Calculated properties

When ordered HgS0.5Te0.5 [P-4m2] (biaxial ε_∥ = +2%, (001) plane) is calculated with DFT (PBEsol) (remark: without LO-TO splitting), the highest optical phonon frequency at Γ is 205 cm^-1. When TaWPt6 [P-6m2] is calculated with PET-OMat-S (machine-learned potential) (remark: without LO-TO splitting), the highest optical phonon frequency at Γ is 183 cm^-1. When ZnSiAsSb [Cc] is calculated with r2SCAN meta-GGA (remark: without LO-TO splitting), the highest optical phonon frequency at Γ is 372 cm^-1. We ran r2SCAN meta-GGA on AgPbBi [C2/m] (remark: doubtful: the cells may differ in a second way, such as a distortion that only some of them made, so their differences needn't come from the stated change; without LO-TO splitting) and found that its highest optical phonon frequency at Γ is 111 cm^-1. When Pb3Zn2SeTe4 [R3m] is calculated with DFT (PBEsol) (remark: without LO-TO splitting), the highest optical phonon frequency at Γ is 141 cm^-1. When VCuNi [P-6m2] (same cell size and shape as VPtNi) is calculated with r2SCAN meta-GGA (remark: without LO-TO splitting), the highest optical phonon frequency at Γ is 249 cm^-1. When TiTe2 [Fd-3m] is calculated with MACE-MPA-0 (machine-learned potential) (remark: without LO-TO splitting), the highest optical phonon frequency at Γ is 226 cm^-1. We ran DFT (PBEsol) on Mo2Fe [P-3m1] (at 2.5 GPa) (remark: without LO-TO splitting) and found that its highest optical phonon frequency at Γ is 259 cm^-1. We ran PET-OMat-S (machine-learned potential) on SrCdCu2As2 [P-3m1] (remark: without LO-TO splitting) and found that its highest optical phonon frequency at Γ is 186 cm^-1. When Mg2TiSn [P4/mmm] is calculated with HSE06 hybrid DFT (remark: without LO-TO splitting), the highest optical phonon frequency at Γ is 298 cm^-1. When MgIn2SeS3 [P1] is calculated with r²SCAN+D4 (remark: without LO-TO splitting), the highest optical phonon frequency at Γ is 351 cm^-1. When MgGa2GeN4 [I-42m] (-1.5% axial strain in the [001] direction) is calculated with PET-OMat-S (machine-learned potential) (remark: without LO-TO splitting), the highest optical phonon frequency at Γ is 684 cm^-1. We ran SevenNet-0 (machine-learned potential) on Mg4SSeTe2 [Cm] (remark: without LO-TO splitting) and found that its highest optical phonon frequency at Γ is 320 cm^-1. When Ga4SnSb2Te [I-42m] (at p = 2 GPa) is calculated with PET-OMat-S (machine-learned potential) (remark: without LO-TO splitting), the highest optical phonon frequency at Γ is 235 cm^-1. When Si2ClF5 [I4mm] is calculated with SevenNet-0 (machine-learned potential) (remark: doubtful: it relaxed to a cell whose proportions differ from the given one's by over 8%; without LO-TO splitting), the highest optical phonon frequency at Γ is 839 cm^-1. We ran MACE-MPA-0 (machine-learned potential) on LaAgSi [I-4m2] (remark: without LO-TO splitting) and found that its highest optical phonon frequency at Γ is 375 cm^-1. We ran r2SCAN meta-GGA on Hg2GaAl [C2/m] (remark: without LO-TO splitting) and found that its highest optical phonon frequency at Γ is 223 cm^-1. We ran HSE06+D3(BJ) on VS2 [R3m] (-2.4% axial strain in the [1-100] direction) (remark: without LO-TO splitting) and found that its highest optical phonon frequency at Γ is 490 cm^-1. Measurements on unstrained VS2 (P-3m1) find a highest zone-centre phonon of 390 cm⁻¹ (powder, 5 K, far-infrared absorption in a CsI pellet). We ran DFT-LDA on BaPdBiO6 [P312] (remark: without LO-TO splitting) and found that its highest optical phonon frequency at Γ is 619 cm^-1. When Sr2GeSe4 [P21/m] (on the lattice of Sr2GeS4) is calculated with r2SCAN meta-GGA (remark: without LO-TO splitting), the highest optical phonon frequency at Γ is 317 cm^-1. When V2O [P-3m1] (same cell size and shape as Ti2O) is calculated with PET-MAD-S 1.6 (machine-learned potential) (remark: without LO-TO splitting), the highest optical phonon frequency at Γ is 383 cm^-1. We ran DFT (PBEsol) on ZnCd3S2Te2 [Fmm2] (remark: without LO-TO splitting) and found that its highest optical phonon frequency at Γ is 268 cm^-1. We ran DFT (PBEsol) on Cs2Ga2BrCl5 [P1] (biaxial ε_∥ = +1%, (001) plane) (remark: without LO-TO splitting) and found that its highest optical phonon frequency at Γ is 355 cm^-1. When ScZnRhO4 [Imma] is calculated with DFT (PBEsol) (remark: without LO-TO splitting), the highest optical phonon frequency at Γ is 637 cm^-1.